DFT results

formula & symmetry & measured & theory & result \\
\hline
Cu$_6$Zn$_7$Al$_4$Se$_8$S$_8$ & P1 & - & HSE06 & computed smallest direct band-gap energy E$_g$,dir 2.02 eV \\
SrSbO$_3$ & P2$_1$/c & - & HSE06 & computed smallest direct band-gap energy E$_g$,dir 2.95 eV; computed band-gap energy (incl. SOC) 2.04 eV; volumetric mass density 6.00 g cm⁻³; E$_{hull}$ (compound itself excluded from the hull) 143 meV per atom \\
monoclinic ThTl$_2$Br$_6$ & P2$_1$/c & - & HSE06 & computed smallest direct band-gap energy E$_g$,dir 4.63 eV; computed band-gap energy (incl. SOC) 4.27 eV \\
Bi$_6$MoO$_{12}$ & R-3 & - & HSE06 & computed smallest direct band-gap energy E$_g$,dir 2.98 eV \\
MgCdBe$_2$Te$_4$ & I-4 & - & r²SCAN+rVV10 & computed smallest direct band-gap energy E$_g$,dir 2.48 eV \\
ThP$_2$O$_7$ & Cmcm & - & HSE06 & computed smallest direct band-gap energy E$_g$,dir 7.27 eV; computed band-gap energy (incl. SOC) 7.27 eV \\
Ba2ZnWO6 & Fm-3m & - & HSE06 & computed smallest direct band-gap energy E$_g$,dir 4.56 eV; computed band-gap energy (incl. SOC) 4.46 eV \\
Ba$_3$HfO$_5$ & I4/mcm & - & HSE06 & computed smallest direct band-gap energy E$_g$,dir 4.19 eV; volumetric mass density 6.62 g cm⁻³; E$_{hull}$ (compound itself excluded from the hull) 149 meV per atom \\
Bi$_2$Se$_3$ & P-31c & Bi2Se3 (R-3m): band gap = 0.3 eV (298 K) & HSE06 & computed smallest direct band-gap energy E$_g$,dir 0.92 eV \\
SrPbO3 & R-3 & SrPbO3 (Pnma): band gap = 1.76 eV (optical) & HSE06 & computed smallest direct band-gap energy E$_g$,dir 2.98 eV \\
Cd3Se2S & Cc & - & HSE06 & computed smallest direct band-gap energy E$_g$,dir 1.69 eV \\
BSF & P3c1 & - & HSE06 & computed smallest direct band-gap energy E$_g$,dir 5.40 eV \\